- K2EuSiSe5 (space group P21/c): RPBE magnetic moment 0.78 μB/atom
- 2H-tin disulfide (space group P-3m1, No. 164): HSE highest phonon at Γ with LO-TO splitting 366 cm⁻¹
- diopside (calcium magnesium metasilicate): LAK formation energy -3.19 eV/atom [experimental value: formation enthalpy -3203.3 kJ/mol (diopside, 298.15 K)]
- B11 TiAu (space group P4/nmm, No. 129): revTPSS lattice constant a 3.306 Å, lattice constant c 6.041 Å [experimental value: a = 3.335, c = 6.028 Å]
- double perovskite Ba2MgWO6 (space group Fm-3m): r2SCAN0 formation energy -2.99 eV/atom
- D024 ZrPd3 (space group P63/mmc, No. 194): BEEF-vdW lattice constant a 5.720 Å, lattice constant c 9.408 Å [experimental value: a = 5.61 Å (hP16)]
- VCo3 (space group P63/mmc, No. 194): LAK (remark: in its own antiferromagnetic order) magnetic moment 0.00 μB/atom
- rock-salt rubidium chloride: HSE calculated least direct gap 6.18 eV [experimental value: band gap 8.5 eV (NaCl structure)]
- B2 cobalt aluminide (space group Pm-3m, No. 221): MS2 volume 11.4 Å³/atom
- Eu9MgB20O41S2 (space group P63/m, No. 176): DFT-LDA volume 9.7 Å³/atom
- tetragonal zircon bismuth vanadate: LAK lattice constant a 7.362 Å, lattice constant c 6.522 Å [experimental value: a = 7.303 Å (dreyerite, zircon type, single crystal, X-ray diffraction)]
- rubidium calcium fluoride (space group Pm-3m, No. 221): r2SCAN+D4 formation energy -3.74 eV/atom
- sodium ditungstate (space group Cmce, No. 64): HSEsol formation energy -2.19 eV/atom [experimental value: formation enthalpy -574.8 kcal/mol (298 K)]
- Ag8SnSe6 (space group Pmn21), on the r2SCAN structure: r2SCAN0 (remark: it relaxed far from the starting structure) calculated least direct gap 1.71 eV [experimental value: optical gap 0.83 eV (β', 295 K, absorption edge)]
- LuNi (space group Pnma, No. 62): optB88-vdW lattice constant a 6.853 Å, lattice constant b 4.074 Å, lattice constant c 5.305 Å
- MoI2 (space group Cmce): GGA-PBE (remark: it relaxed far from the starting structure) volume 40.2 Å³/atom [experimental value: volume 34.64 Å³/atom (diffraction)]